First-principles data

With DFT-r2SCAN, we obtain for Hf2Zr2C3O (space group R-3m) (at 15 GPa) an atomic volume of 11.9 Å³ per atom.

With DFT-r2SCAN, we obtain for orthorhombic Ag5Al4 (space group Immm, No. 71) an atomic volume of 16.4 Å³ per atom.

Calculations on orthorhombic Ni7AgIn4 (space group Imm2, No. 44) (at a pressure of 7.5 GPa) with DFT-PBEsol yield an atomic volume of 13.5 Å³ per atom.

With DFT-HSE06, we obtain for Sc3Ni2Al (space group P4/mmm) an atomic volume of 17.0 Å³ per atom.

Calculations on trigonal Hf2Pt2S3Se5 (space group P3m1, No. 156) (at a pressure of 4 GPa) with r2SCAN+D3(BJ) yield an atomic volume of 20.5 Å³ per atom.

Calculations on BeHg3Se2Te2 (space group Pmm2) with SG4 yield an atomic volume of 28.2 Å³ per atom.

Calculations on VWGe4 (space group C2/m) (-0.8% biaxial strain in the (100) plane) with DFT-r2SCAN yield an atomic volume of 14.6 Å³ per atom.

With SevenNet-l3i5 (machine-learned potential), we obtain for tetragonal NbAu6Zn (space group P4/mmm, No. 123) an atomic volume of 18.0 Å³ per atom.

With rev-vdW-DF2, we obtain for As4SO7 (space group P-1) an atomic volume of 16.1 Å³ per atom.

Calculations on CS14 (space group R-3m) (at 1 GPa) with PBEsol+D3 yield an atomic volume of 22.1 Å³ per atom. Experimentally, CS14 (R-3m) at ambient pressure has a volume of 25.30 Å³/atom (diffraction).

Calculations on CrAu7 (space group P4/mmm) with PET-OMat-S (machine-learned potential) yield an atomic volume of 17.6 Å³ per atom.

Calculations on orthorhombic Ca3TiN3 (space group Cmcm, No. 63) with PET-OMat-S (machine-learned potential) yield an atomic volume of 16.8 Å³ per atom.

Calculations on K4NiP2 (space group R-3m) with PET-OMat-S (machine-learned potential) (remark: not the ground state) yield an atomic volume of 33.5 Å³ per atom.

With DFT-PBEsol, we obtain for orthorhombic Cu2InGaTe4 (space group Fmm2, No. 42) an atomic volume of 28.1 Å³ per atom.

Calculations on Sn2SSeTe2 (space group P1) with DFT-PBEsol yield an atomic volume of 30.6 Å³ per atom.

With DFT (LDA), we obtain for cubic F (space group I-43m, No. 217) an atomic volume of 15.5 Å³ per atom.

Calculations on B20 CrGe (-2% equibiaxial strain in (001)) with rSCAN (remark: doubtful) yield an atomic volume of 13.5 Å³ per atom.

With DFT-r2SCAN, we obtain for tetragonal Ta3B2 (space group P4/mbm, No. 127) (-4.5% equibiaxial strain in (110)) an atomic volume of 11.9 Å³ per atom.

With ADP (force field), we obtain for hexagonal TaCu5 (space group P-62m, No. 189) (+1% strain applied along the [0001] axis) (remark: doubtful: it relaxed to a cell whose proportions differ from the given one's by over 8%) an atomic volume of 13.9 Å³ per atom.

With SevenNet-l3i5+D3(BJ) (machine-learned potential), we obtain for Ba4Ga6O12S (space group I-43m) an atomic volume of 20.2 Å³ per atom.

With SevenNet-0+D3(BJ) (machine-learned potential), we obtain for monoclinic Cu2Sc2SiGeSe8 (space group C2, No. 5) an atomic volume of 24.6 Å³ per atom.

With GFN1-xTB (tight binding), we obtain for hexagonal AgCu7 (space group P-6m2, No. 187) (at a pressure of 12 GPa) an atomic volume of 14.2 Å³ per atom.

Calculations on hexagonal TiPdSi (space group P-62m, No. 189) with optB88-vdW yield an atomic volume of 15.0 Å³ per atom.

With DFT-PBEsol, we obtain for hexagonal Hf2InP (space group P63/mmc, No. 194) an atomic volume of 20.1 Å³ per atom.